| formula | symmetry | system | theory | average volume per atom [Å³/atom] | observed |
|---|---|---|---|---|---|
| orthorhombic CeLaZn$_{4}$ | #44 | -0.75% biaxial strain in the (001) plane | MACE-MPA-0 (machine-learned potential) | 21.8 | - |
| monoclinic Pt$_{3}$Hg$_{3}$Sn$_{2}$ | #6 | - | PET-OMat-S (machine-learned potential) | 21.2 | - |
| AgCu2Sn | Fm-3m | +1.5% biaxial strain in the (111) plane | PET-MAD-S 1.6 (machine-learned potential) | 16.0 | - |
| W4S3Se5 | P3m1 | P3m1 order with 30% unlike pairs | GFN1-xTB (tight binding) | 18.0 | - |
| rhombohedral RuCoSi$_{4}$ | #166 | - | DFT-PBE | 14.0 | - |
| rhombohedral ScGaO$_{3}$ | #161 | - | DFT-PBEsol | 10.7 | - |
| CuAs2 | Pnnm | - | DFT (LDA) | 17.4 | - |
| tetragonal BaSrSi$_{4}$ | #119 | -0.75% biaxial strain in the (001) plane | PET-OMAD-S (machine-learned potential) | 23.1 | - |
| HfVNb2N4 | P2/m | - | DFT-PBEsol | 10.3 | - |
| hexagonal Li$_{3}$As | #194 | - | PET-OMat-S+D3(BJ) (machine-learned potential) | 14.8 | volume = 16.27 Å³/atom (diffraction) |
| trigonal NaCoO$_{2}$ | #164 | - | MACE-MPA-0+D3(BJ) (machine-learned potential) | 9.6 | - |
| rhombohedral TiCrCo$_{2}$Sb$_{2}$ | #160 | +0.5% uniaxial strain along [11-20] | SevenNet-0 (machine-learned potential) | 17.1 | - |
| trigonal IrNi$_{2}$Si$_{6}$ | #164 | - | SevenNet-0 (machine-learned potential) | 14.1 | - |
| trigonal V$_{2}$CN | #164 | -2% uniaxial strain along [0001] | DFT-PBEsol | 8.7 | - |
| monoclinic HfSnSi$_{2}$O$_{8}$ | #6 | - | CHGNet 0.3.0+D3(BJ) (machine-learned potential) | 10.1 | - |
| rhombohedral Zn$_{2}$SSe | #160 | - | PET-OMAD-S (machine-learned potential) | 20.7 | - |
| WMoN2 | Imm2 | +2.4% biaxial strain in the (001) plane | DFT-PBE | 10.6 | - |
| trigonal La$_{2}$ScIn$_{9}$ | #164 | +2% biaxial strain in the (0001) plane | SevenNet-l3i5 (machine-learned potential) | 26.7 | - |
| CoNiAl2 | P21 | - | MEAM (force field) | 12.5 | - |
| trigonal Pb$_{2}$CoSe$_{2}$Te | #156 | - | MACE-MPA-0 (machine-learned potential) | 25.2 | - |
| cubic ZrNi$_{3}$ | #221 | - | EAM (force field) | 12.8 | ZrNi3 (P63/mmc): volume = 13.27 Å³/atom (diffraction) |
| monoclinic WGeSiO$_{6}$ | #3 | - | DFT-PBE | 16.5 | - |
| CsCl-type LiAu | - | - | DFT-PBE | 15.1 | - |
| monoclinic Nb$_{2}$TiVSe$_{8}$ | #12 | +1.5% biaxial strain in the (001) plane | MACE-MPA-0 (machine-learned potential) | 21.9 | - |
| rhombohedral AgAl | #166 | -2% uniaxial strain along [1-100] | DFT-PBEsol | 16.2 | - |
| ZrMoCSn | Pmm2 | - | DFT-PBEsol | 18.6 | - |
| SiGe | Pmm2 | +1.6% biaxial strain in the (001) plane | Tersoff (force field) | 21.7 | - |
| Hf2ZrRuN4 | Pmmm | +0.8% biaxial strain in the (001) plane | DFT (r2SCAN) | 11.4 | - |
| WMo3Te8 | Pmm2 | -1% uniaxial strain along [100] | rev-vdW-DF2 | 25.2 | - |
| body-centered cubic Mo | - | - | DFT-PBEsol | 15.3 | volume = 15.58 Å³/atom (diffraction) |
| WMo2CrN4 | P-3m1 | - | DFT-PBE | 9.7 | - |
| monoclinic Pb$_{2}$GeSiO$_{8}$ | #12 | - | DFT-PBE | 11.6 | - |